How well do first-principles methods describe C5H4O2N4 (P-1)?

Volume. Calculations give 10.41 Å³/atom with r2SCAN+rVV10. Experiment gives 11.40 Å³/atom (295 K, diffraction).